DFT results

According to r²SCAN, HfTi2TaN4 (P63/mmc) (remark: the magnetic order is undecided) has a largest atomic magnetic moment of 0.15 Bohr magnetons, a saturation magnetisation μ_0M_s of 0.00 T, a Fermi-level spin polarization magnitude of 0.00 % and a FM stabilisation energy against the most favourable competing order of 0.0 meV per magnetic atom.

At the time-dependent r2SCAN level, IrO2 (P42/mnm) shows a position of the main maximum of −Im(1/ε) in TD-DFT of 32.8 eV.

At the r2SCAN+rVV10 level, ZnIr2Se4(311) surface (Fd-3m) (remark: may be polar) shows a surface energy γ of 1.16 J m⁻².

According to r²SCAN, LaTaO4 (Cmc21) has a bulk modulus B of 140 GPa.

At the r²SCAN level, ZnBe26O27 (F-43m) shows a net magnetization of 0.00 μB per atom.

According to r²SCAN, Zr3Ti2AlSi2N (Cmcm) (remark: the magnetic order is undecided) has a net magnetization of 0.11 μB per atom.

According to r2SCAN+U+rVV10, RbMnZrF7 (C2/m) has a heat of formation of -3.59 eV atom⁻¹.

At the Boltzmann equation in r2SCAN, with N's mass set to 11 level, GaGeCN (P3m1) (temperature: 300, mass of: N, mass: 11.0) shows an off-diagonal share of the phonon thermal conductivity at 300 K from r2SCAN Boltzmann transport with one atomic species assigned a different mass of 0.00 %, a r2SCAN BTE 4ph share of heat-carrying phonon scattering at T = 300 K with mass substitution on one element of 3.0 %, a Λ_50 at 300 K (phonon BTE, r2SCAN, mass of one element changed) of 338.3 nm, a lattice thermal conductivity along the a axis at 300 K from the Boltzmann transport equation in r2SCAN with the atomic mass of one element changed of 199.35 W/mK, a b-direction κ_ph at 300 K from the Peierls–Boltzmann equation at the r²SCAN level, with one element assigned a different atomic mass of 199.35 W/mK and a lattice thermal conductivity along the c axis at 300 K (BTE, r2SCAN, one element's mass modified) of 167.86 W/mK.

According to r²SCAN, Sr2AlGeO6 (Fm-3m) has a bulk modulus B of 181 GPa.

According to r²SCAN, Hf2Nb9Tc(001) surface (C2/m) has a surface energy γ of 1.85 J m⁻².

According to HSE06, Ba2Sr3Ge2N6 (C2/c) has a volume per atom of 18.5 Å3/atom.

At the Boltzmann equation in PET-MAD, on a structure that the potential relaxed and DFT didn't level, Zn4B6O13 (I-43m) (temperature: 300) shows a coherence (tunnelling) conductivity normalised to total κ_L at 300 K (BTE, MLIP force constants) of 2.10 %, a four-phonon scattering rate normalized to the total rate for heat-carrying phonons at 300 K (BTE with MLP force constants) of 2.0 %, a phonon mean free path at 50% cumulative lattice thermal conductivity at 300 K (BTE, machine-learning potential) of 171.1 nm, a κ_ph(300 K) along a from Boltzmann transport with a machine-learned force field of 28.81 W/mK, a κ_lat along the b axis at 300 K from the phonon Boltzmann equation with a machine-learned potential of 28.81 W/mK and a lattice contribution to the c-axis thermal conductivity at 300 K from Boltzmann transport theory with a machine learning potential (MLP) of 28.81 W/mK. Experimentally, it has a thermal conductivity of 30 W/(m K) (298 K).

At the Boltzmann equation in r2SCAN+rVV10 level, LiInSi (P63mc) (temperature: 300) shows an orientation-averaged phonon thermal conductivity at 300 K from r²SCAN Boltzmann transport calculations of 5.32 W/mK, a minimum over directions of the lattice thermal conductivity κ_l at 300 K from r2SCAN Boltzmann transport of 4.59 W/mK, a κ_L anisotropy (max/min) at 300 K from the r²SCAN phonon BTE of 1.48, a mean relative phonon linewidth at 300 K (dispersion-corrected r2SCAN) of 3.4 % and an off-diagonal fraction κ_OD/κ_L at 300 K (BTE, r2SCAN) of 2.12 %.

At the HSE06 level, MgZn2BeO4 (I-42m) shows a calculated direct band gap of 3.99 eV.

At the r²SCAN level, antiperovskite Co3CuN(210) surface shows a surface energy γ of 1.98 J m⁻².

At the HSE06 level, CsRbCdSnTe4 (I222) shows a calculated bandgap of 1.52 eV.